Calculated properties

Q: What does HSEsol give for the (101) surface of NbSn2 [I4/mcm] (8.6 Å film)?
A: The density of states within about 0.2 eV of the Fermi level is 0.355 states/eV per atom.

Q: What does DFT-PBEsol give for a (010)-oriented slab of CdMgTe3Zn (around 9 Å in thickness, indices relative to the ordered structure's axes, outermost Te exchanged for Se)?
A: The mean distance to the nearest neighbour is 2.530 Å, the height between the outermost atoms is 6.629 Å and the distance from a replaced site to the nearest atom of the rest of the film is 2.407 Å.

Task: estimate the HISS result for the (0001) surface of Ru2Co [P-3m1] (18.9 Å film).
Answer: magnetic moment 1.39 μB/atom

Q: What does HISS give for the (100) surface of ZrTe2 (zirconium ditelluride) [C2/m] (9.5-Å-thick slab)?
A: The work function is 4.75 eV.

Q: What does PBEsol+D3(BJ) give for In6Ga2TeSe7 [Cm]?
A: The hole mass (harmonic mean over directions) is 0.158 m_e.

Task: estimate the DFT-PBEsol result for the (11-20) surface of Al3RhS6 [R-3] (12.0-Å-thick slab).
Answer: surface energy 0.74 J/m2

Q: What does r2SCANh give for substitutional Na on the Sr site in SrY2O4 (strontium yttrium oxide) [Cmcm] (dopant: Na, 10%) (remark: doubtful: the cell isn't fully relaxed)?
A: The theoretical widest gap near the Fermi level is 4.231 eV, the theoretical gap between filled and empty levels is 0.000 eV, the net spin moment of the cell is 1 μB and the largest spin moment on one atom is 0.068 μB.
As measured, undoped SrY2O4 (Pnma) has a band gap of 6.1 eV (vacuum-ultraviolet reflectance).

Q: What does DFT (r2SCAN) give for substitutional I on the Te site in RuTe2Zr6 [P31m] (1-in-6 replacement)?
A: The substitution energy is 1.67 eV.

Q: What does DFT-PBEsol give for substitutional O on the F site in MnTiF6 (manganese hexafluorotitanate) [Fm-3m] (1-in-24 replacement)?
A: The substitution energy is 1.47 eV.

Task: estimate the rVV10 result for the (10-10) surface of Bi2Hg [P-3m1] (7.8-Å-thick slab) (remark: doubtful: it includes the strain energy of another functional's geometry).
Answer: surface energy 0.58 J/m2

Q: What does DFT (LDA) give for AsBa2GaP [Pmmn]?
A: The density of states within about 0.4 eV of the Fermi level is 0.311 states/eV per atom.

Q: What does PET-OMat-S (machine-learned potential) give for Al2B5N7 [R3m]?
A: The shear modulus (Hill average) is 215.9 GPa, the Young's modulus (Hill average) is 516.7 GPa, the elastic constant C11 is 580.7 GPa, the elastic constant C12 is 146.7 GPa, the elastic constant C13 is 76.93 GPa and the elastic constant C33 is 802.3 GPa.